Simulation summary

PtCuAl2 [P21], (100) surface, 9.5 Å film; PBEsol; work function 4.64 eV
CuO, sheet; PBE; work function 4.75 eV
ZrS [P63/mmc], (10-10) surface, 5.8 Å film; LDA; work function 3.87 eV
tetragonal Cu1 O2 Sn1 [P4mm], two-dimensional (2D) nanosheet, 1-layer; rev-vdW-DF2; work function 5.28 eV
orthorhombic As1 Nb1 P1 Ta1(0 1 0) surface [Imm2], 8.5 Å slab; PBE; work function 4.41 eV
tetragonal Co2 Ge2 Sr1(1 0 1) surface [I4/mmm], 11.2 Å slab; PBE; work function 4.24 eV
hexagonal Ag1 Al1(11-20) surface [P-6m2], 10.4 Å slab; r2SCAN; work function 4.10 eV
tetragonal Cu1 Ir2(1 0 1) surface [I4/mcm], 3.5 Å slab; PBE; work function 4.76 eV
orthorhombic ordered Zr0.5Ti0.5Si(1 0 0) surface [Pmn2_1], 7.4 Å slab; PBEsol; work function 3.77 eV
orthorhombic Ge1 Si1 Ti1(1 1 0) surface [F222], 8.5 Å slab; AM05; work function 3.76 eV
monoclinic Ni3 Pt2(0 0 1) surface [C2/m], 8.4 Å slab; vdW-DF-cx; work function 4.51 eV
MnP-type ZrTe(0 0 1) surface [Pnma], 3.5 Å slab; PBE; work function 4.02 eV
naquite (FeSi), (0 0 1) face, 6.7 Å slab; BLYP (remark: doubtful); work function 4.28 eV
rhombohedral S2 Ta1 [R-3m], two-dimensional (2D) nanosheet, 1-layer; PBE; work function 5.13 eV [experiment: S2 Ta1 (P63/mmc): work function 5.6 eV]
hexagonal Mg2 Pt1 Si1(10-10) surface [P6_3/mmc], 11.0 Å slab; LDA; work function 3.89 eV
tetragonal Co1 Ir1 Si4(1 0 1) surface [P4/mmm], 6.4 Å slab; vdW-DF; work function 5.03 eV